First-principles data

Q: What does DFT (PBE) give for iron digermanide in #69 (P = 5 GPa)?
A: The D(E) averaged from about 0.4 eV below to about 0.4 eV above EF is 0.450 states/eV per atom and the largest atomic spin magnetic moment is 1.238 Bohr magnetons.
In the lab, FeGe2 (I4/mcm) at ambient pressure shows an ordered moment of 1 μB (for Fe, 4.2 K, approximate).

Task: estimate the MACE-MPA-0 (machine-learned potential) result for Al8P2As3Sb3 in P3m1.
Answer: volume per atom 24.9 Å^3/atom

Task: estimate the DFT (PBEsol) result for a sheet of bismuth sulfide (+1.2% in-plane biaxial strain).
Answer: frequency of the lowest Γ-point optical mode (negative values denote imaginary frequencies) 40.14 cm-1

Q: What does DFT (PBE) give for TaSbO5 in I4mm (at 10 GPa)?
A: The calculated Eg (direct) is 2.001 eV.

Task: estimate the revPBE result for Zr3HfO8 in #115 (remark: doubtful).
Answer: mh* (harmonic average over directions) 1.629 m₀

Task: estimate the PBE+D3(BJ) result for Hg2ZnS2Se in I-4m2.
Answer: volume per atom 24.7 Å^3/atom

Q: What does WC give for ZrGeSiO6 in P2 (remark: doubtful)?
A: The mh* (harmonic average over directions) is 2.574 m₀.

Q: What does DFT (PBE) give for orthorhombic tridymite (silica) in #20?
A: The volume per atom is 15.7 Å^3/atom.
Experiment gives it a volume of 15.08 Å³/atom (diffraction).

Q: What does DFT (PBE) give for Mo3VP4 in #25 (+2% axial strain in the [001] direction)?
A: The a is 3.203 Å, the b is 6.341 Å, the lattice parameter c is 5.688 Å, the D_calc is 6.650 g/cm3, the average nearest-neighbor distance ⟨dNN⟩ is 2.439 Å and the shortest center-to-vertex distance in the P coordination polyhedron is 2.423 Å.

Q: What does GW (G₀W₀@PBE) give for PtHfS4 in #10 (biaxial ε∥ = -1%, (100) plane) (remark: doubtful: the step to a band edge, which was taken from another method's bands, may not hold here)?
A: The calculated Eg (direct) is 1.461 eV.

Q: What does DFT (PBE) give for strontium titanate in #38 (biaxial ε∥ = +1%, (010) plane)?
A: The volume per atom is 12.5 Å^3/atom.
In the lab, unstrained SrTiO3 (Pm-3m) shows a volume of 11.91 Å³/atom (diffraction).

Q: What does DFT (r2SCAN) give for nickel bromide in #166?
A: The mh* (harmonic average over directions) is 0.969 m₀ and the largest atomic spin magnetic moment is 1.503 Bohr magnetons.
When it is measured, the ordered moment is 2 μB (for Ni).

Task: estimate the DFT (PBE) result for germanium dioxide in #15 ((001)-plane biaxial strain: +1.6%, cell clamped out of plane).
Answer: CBM effective mass 0.48 m₀

Q: What does DFT (r2SCAN) give for PbB2SiO6 in #148 (remark: doubtful: it includes the strain energy of another functional's geometry)?
A: The ΔEf is -2.45 eV/atom.

Task: estimate the DFT (PBEsol) result for PbTiSr2O6 in #123 (remark: doubtful).
Answer: mh* (harmonic average over directions) 0.578 m₀

Task: estimate the DFT (r2SCAN) result for KLaSi4 in Pmmm.
Answer: D(E) averaged from about 0.2 eV below to about 0.2 eV above EF 0.399 states/eV per atom

Task: estimate the PBE0 result for SiSn in #8.
Answer: calculated bandgap 1.10 eV

Q: What does DFT (PBE) give for a sheet of VSSe (remark: doubtful)?
A: The valence band maximum below the vacuum level is 5.84 eV.

Q: What does DFT-LDA give for Al3Ga2BAs6 in #156 (under +2.25% shear between [11-20] and [1-100])?
A: The calculated bandgap is 0.00 eV.

Q: What does PBE+rVV10L give for AlScLu2O6 in #87 (remark: doubtful)?
A: The mh* (harmonic average over directions) is 1.293 m₀.

Q: What does DFT (r2SCAN) give for ReMoS3Se in #6 ((001)-plane biaxial strain: +3%, cell clamped out of plane)?
A: The D(E) averaged from about 0.4 eV below to about 0.4 eV above EF is 0.426 states/eV per atom.

Q: What does rev-vdW-DF2 give for NbWTe4 in #187?
A: The ΔEf is -0.24 eV/atom.

Task: estimate the SevenNet-0 (machine-learned potential) result for TaWN2 in P3m1.
Answer: volume per atom 10.6 Å^3/atom

Task: estimate the SevenNet-l3i5 (machine-learned potential) result for silver metaphosphate in #160.
Answer: frequency of the lowest Γ-point optical mode (negative values denote imaginary frequencies) -143.3 cm-1